Simulation summary

formula, space group, system, method, remark, result, measured
BaAu6Ge, R-3m, -, WC, doubtful: it includes the strain energy of another functional's geometry, enthalpy of formation -0.17 eV atom⁻¹, -
TiZrGe₂Te₂, P4mm, -, DFT-PBEsol, -, cell length a 3.789 angstrom; lattice constant c 8.332 angstrom, -
In₅N₂P₂Sb, I4̄m2, "neutral In vacancy (VIn) (next to 4 P), 30-atom cell", DFT-PBEsol, -, density of states within about 0.4 eV of the Fermi energy 0.287 states/eV per atom, -
Cu3AsS4, Pmn21, "Pd substituting for As, 1 in 4", MACE-MPA-0 (machine-learned potential), -, substitutional energy 0.55 eV, -
famatinite-type Cu₃AsSe₄, -, "substitutional Mg on the As site (MgAs), 1 in 4", DFT-r2SCAN, -, density of states within about 0.4 eV of the Fermi energy 0.474 states/eV per atom, -
AlScLu₂O₆, R3, "neutral Lu vacancy (VLu) (site 1 of 2), 40-atom cell", DFT-HSE06, -, theoretical widest gap in the density of states around EF 4.985 eV; theoretical occupied-unoccupied gap 0.391 eV; net μ_spin per cell 3 μB; highest spin moment of any atom 0.463 μB, -
MoW₂NbS₈, Pmm2, "neutral S-on-W antisite (SW) (site 1 of 2), 24-atom cell", MS1, -, density of states within about 0.4 eV of the Fermi energy 0.362 states/eV per atom, -
Cu₅Ta, P4/mmm, "(110) surface, 3.8 Å film", r²SCAN+D3(BJ)-ATM+SOC, doubtful: it includes the strain energy of another functional's geometry, specific surface energy 2.19 J m⁻², -
Bi2O2Te, I4/mmm, "Se substituting for O, 1 in 10", DFT-PBEsol, -, density of states within about 0.4 eV of the Fermi energy 0.103 states/eV per atom, -
Ag₅ZrMg₄, P4/mmm, "(101) surface, 12.4 Å film", DFT-PBEsol, -, theoretical band gap 0.00 eV, -
PdRuYLa, F4̄3m, "(110) surface, 7.4 Å film", vdW-DF3-opt1, doubtful: it includes the strain energy of another functional's geometry, specific surface energy 1.28 J m⁻², -
VTi₃Te₈, R3̄m, "freestanding sheet, 1 layer", PBEsol+DMFT, -, theoretical band gap 0.00 eV, -
RhPd₃Y₂Ge₄, C222, "substitutional Cu on the Pd site (CuPd) (4-fold site), 1 in 9", DFT-HSE06, -, density of states within about 0.4 eV of the Fermi energy 0.395 states/eV per atom, -
tetragonal HfO₂, -, -, WC, -, average volume per atom 10.9 Å³ per atom, HfO2 (P21/c): volume 11.53 Å³/atom (diffraction)
CoAsO₄, Pnc2, "neutral O vacancy (VO) (next to 1 As and 2 Co), 48-atom cell, from the pure elements", DFT-PBEsol, -, E_form 3.13 eV, -
InTe, R3̄m, "freestanding sheet, 3 layers", r²SCAN+D3(BJ), -, E_vac − E_VBM 5.11 eV, -